Calculated properties

VWB$_4$ (No. 47) (1 + 1 superlattice) was studied in rSCAN (remark: doubtful: it includes the strain energy of another functional's geometry), where its formation energy equals -0.43 eV per atom.
LiCuAl$_2$Se$_2$S$_2$ (No. 81) (2 + 2 superlattice) was studied in PET-OMat-S (machine-learned potential), where its formation energy equals -0.95 eV per atom.
Within hybrid DFT (HSE06), BaMgO$_4$ (No. 5) is found to have a formation energy of -1.65 eV per atom.
Within DFT-PBEsol, AlInSe$_2$ (No. 47) (3 + 3 superlattice) is found to have a formation energy of -0.50 eV per atom.
In8S2SeTe (No. 25) (2/2 SL) was studied in DFT-PBEsol, where its formation energy equals -0.26 eV per atom.
Within RPA@r2SCAN, CuSiAsTe (No. 160) is found to have a formation energy of -0.02 eV per atom.
Within hybrid DFT (HSE06), C15 TaV$_2$ is found to have a formation energy of -0.17 eV per atom.
Within DFT-PBEsol, HfRh$_2$AsP (No. 156) (1 + 1 superlattice) is found to have a formation energy of -0.83 eV per atom.
Within LAK, Al$_2$AsP (No. 164) (2 + 2 superlattice) is found to have a formation energy of -0.24 eV per atom.
Within OFR2, RbScSe$_2$ (No. 160) (remark: doubtful: it includes the strain energy of another functional's geometry) is found to have a formation energy of -1.71 eV per atom.
Pd$_3$Se (No. 63) was studied in DFT (LDA) (remark: doubtful: it includes the strain energy of another functional's geometry), where its formation energy equals -0.13 eV per atom.
Within DFT (LDA), AgPtB (No. 187) (2 + 2 superlattice) is found to have a formation energy of 0.22 eV per atom.
MnGaB (No. 12) was studied in DFT-PBEsol, where its formation energy equals -0.22 eV per atom.
V$_6$GaNi (No. 115) (2 + 2 superlattice) was studied in DFT-PBEsol, where its formation energy equals -0.19 eV per atom.
Within AM05, MoCo$_4$Pt (No. 216) (remark: doubtful: it includes the strain energy of another functional's geometry) is found to have a formation energy of -0.02 eV per atom.
Within PET-OMat-S (machine-learned potential), Sn$_3$Ge$_3$S$_2$Se$_2$Te$_2$ (No. 31) (2 + 2 superlattice) is found to have a formation energy of -0.24 eV per atom.
molybdenum diphosphide (No. 36) was studied in DFT (r2SCAN), where its formation energy equals -0.56 eV per atom.
Within DFT (r2SCAN), Pd$_2$AlCu (No. 51) (4 + 4 superlattice) is found to have a formation energy of -0.56 eV per atom.
Within hybrid DFT (HSE06), Au$_2$Al (No. 62) is found to have a formation energy of -0.34 eV per atom. As measured, Au2Al (γ) has a formation enthalpy of -104.7 kJ/mol, or -0.3617 eV/atom.
Within RPA@r2SCAN, Pd$_2$AlGa (No. 123) (1 + 1 superlattice) is found to have a formation energy of -0.76 eV per atom.
Within DFT-PBEsol, LuScSe$_4$ (No. 129) (4 + 4 superlattice) is found to have a formation energy of -1.42 eV per atom.
LaYTa$_2$O$_8$ (No. 8) (1 + 1 superlattice) was studied in SCAN+rVV10 (remark: doubtful: it includes the strain energy of another functional's geometry), where its formation energy equals -3.57 eV per atom.
Within MACE-MPA-0 (machine-learned potential), FeNi$_4$ (No. 87) is found to have a formation energy of -0.06 eV per atom.
Within MACE-MPA-0 (machine-learned potential), MnNi5 (Amm2) is found to have a formation energy of -0.02 eV per atom.
ZnInAsS (R3m) was studied in RPA@r2SCAN, where its formation energy equals -0.59 eV per atom.
Within DFT (r2SCAN), LaScAl$_4$ (No. 51) (2 + 2 superlattice) is found to have a formation energy of -0.50 eV per atom.
CaAuBi (No. 186) was studied in optB86b-vdW (remark: doubtful: it includes the strain energy of another functional's geometry), where its formation energy equals -0.70 eV per atom.
Within optB86b-vdW, Ba$_2$Mg$_4$CoPt (No. 12) (2 + 2 superlattice) (remark: doubtful: it includes the strain energy of another functional's geometry) is found to have a formation energy of -0.24 eV per atom.
Within r2SCAN+SOC, fluorite-type platinum dialuminide (No. 225) is found to have a formation energy of -0.96 eV per atom. In experiments on it, the formation enthalpy is -252 kJ/mol, or -0.8706 eV/atom (quoted from the de Boer and Pretorius compilations).
Pd6SeS (C2/m) (2 + 2 superlattice) was studied in r2SCAN+SOC, where its formation energy equals -0.23 eV per atom.
Within MS0, InSeH (No. 6) (remark: doubtful: it includes the strain energy of another functional's geometry) is found to have a formation energy of -0.36 eV per atom.
Within mBEEF, AgPtCu$_2$ (No. 13) (2 + 2 superlattice) (remark: doubtful: it includes the strain energy of another functional's geometry) is found to have a formation energy of 0.00 eV per atom.